First-principles data

Crystal & Space group & Case & Method & Remark & Result & lab value \\
\hline
boron monophosphide & No. 160 & point defect O_P, site fraction 1/25 & r2SCAN+rVV10 & - & total magnetic moment per cell 1 Bohr magnetons; max. atomic spin moment m_s 0.034 Bohr magnetons & - \\
ordered Sn1.5Si0.5GeC & No. 35 & - & DFT-r2SCAN & - & ΔH_f 0.56 eV/atom & - \\
strontium titanium trioxide & No. 194 & neutral point defect V_Sr (9-fold site), 30-atom supercell, elemental reference states & SevenNet-0 (machine-learned potential) & - & E_form 7.90 eV & - \\
(11-20)-oriented Ca3SSe2 surface & No. 187 & film thickness 8.2 Å & HSE06@PBE & - & ionization potential 5.48 eV & - \\
CsKO & F-43m & neutral K-on-Cs antisite, 48-atom cell & DFT (LDA) & - & mean radial shift ⟨Δr⟩ of the defect's first neighbours (negative if inward) -0.184 Å; maximum displacement of a host atom from its unrelaxed position 0.184 Å & - \\
(111)-oriented face-centered cubic aluminium surface & - & film thickness 9.2 Å & DFT (LDA) & doubtful: it includes the strain energy of another functional's geometry & surface energy per unit area 1.01 J/m² & Al (Fm-3m): mean surface energy 1.14 J/m² (at 23-32% of melting temperature, possibly oxidized surface, void annealing) \\
Sn3SiGe2C6 & Cm & (010) surface, 15.3 Å film & DFT-PBE & - & mean NN distance 1.982 Å; slab thickness between the outermost nuclei 14.18 Å; minimum atomic pair distance r_min 1.861 Å & - \\
MnBiInTe4 & R3m & sheet, 1 layer & PBE+D3(BJ) & doubtful & E_vac − E_F 4.91 eV & - \\
3C-SiC & F-43m & (110) surface, 6.2 Å film, hydrogen-capped & PBE+D3(BJ) & - & ionization potential 5.15 eV & - \\
cadmium gallium sulfide & No. 40 & - & r2SCAN+D3(BJ) & - & electron effective mass 0.25 m_0 & CdGa2S4 (I-4): electron mass 0.21 m_e (single crystal, along c, 10 K, analysis of measured exciton spectra) \\
Ba2Sr4PbSnO2 & P-4m2 & - & LDA (VWN) & doubtful: it includes the strain energy of another functional's geometry & ΔE_mix vs. P4/mmm Sr6PbSnO2 and P4/mmm Ba6PbSnO2 22.83 meV per atom & - \\
(001)-oriented Cu2As surface & No. 129 & film thickness 5.9 Å & PBEsol+D3(BJ) & doubtful: it includes the strain energy of another functional's geometry & surface energy per unit area 1.61 J/m² & - \\
(11-20)-oriented ordered Hf0.5Zr0.5N surface & No. 187 & film thickness 9.4 Å & DFT (LDA) & - & D(E) averaged from about 0.2 eV below to about 0.2 eV above E_F 0.503 states/eV per atom & - \\
(100)-oriented SnBi surface & No. 119 & film thickness 12.4 Å & DFT-r2SCAN & doubtful: it includes the strain energy of another functional's geometry & surface energy per unit area 0.25 J/m² & - \\
PdCu7 & No. 47 & - & WC & doubtful: it includes the strain energy of another functional's geometry & ΔH_f -0.02 eV/atom & - \\
Sn2PtS4Se2 & No. 164 & neutral point defect V_S (next to 3 Pt), 36-atom supercell, elemental reference states & DFT (LDA) & doubtful: it includes the strain energy of another functional's geometry & E_form 2.59 eV & - \\
Fe2CoNi & No. 123 & - & EAM (force field) & - & Hill-averaged shear modulus G_H 45.84 GPa; VRH Young's modulus 124.1 GPa; elastic tensor component C11 154.7 GPa; elastic tensor component C12 136.0 GPa; elastic tensor component C13 129.5 GPa; elastic tensor component C33 168.5 GPa & - \\
rutile (titanium(IV) oxide) & - & neutral point defect V_O, 48-atom host supercell, O-rich regime & DFT-PBE & - & E_form 4.35 eV & - \\
SnC3Si20 & No. 156 & - & DFT-r2SCAN & - & D(E) averaged from about 0.4 eV below to about 0.4 eV above E_F 0.117 states/eV per atom & - \\
Zr2MoRh3 & R-3m & neutral Rh vacancy, 24-atom cell & DFT-PBE & - & D(E) averaged from about 0.4 eV below to about 0.4 eV above E_F 1.005 states/eV per atom & - \\
YLuSe2F2 & No. 166 & - & DFT-PBE & - & a 4.037 Å; unit-cell parameter c 26.74 Å; density 6.067 g/cm3; mean NN distance 2.581 Å; minimum atomic pair distance r_min 2.357 Å & - \\
(10-11)-oriented ditantalum carbide surface & No. 166 & film thickness 13.2 Å & PET-OMAD-S (machine-learned potential) & doubtful: the cells may differ in a second way, such as a distortion that only some of them made, so their differences needn't come from the stated change & surface energy per unit area 2.83 J/m² & - \\
(11-20)-oriented Al2NP surface & No. 160 & film thickness 7.0 Å & DFT-HSE06 & - & computed minimum direct band gap 2.197 eV & - \\
LuYO3 & No. 8 & - & DFT-r2SCAN & - & average distance d_avg from Lu to the 4 nearest atoms 2.186 Å & - \\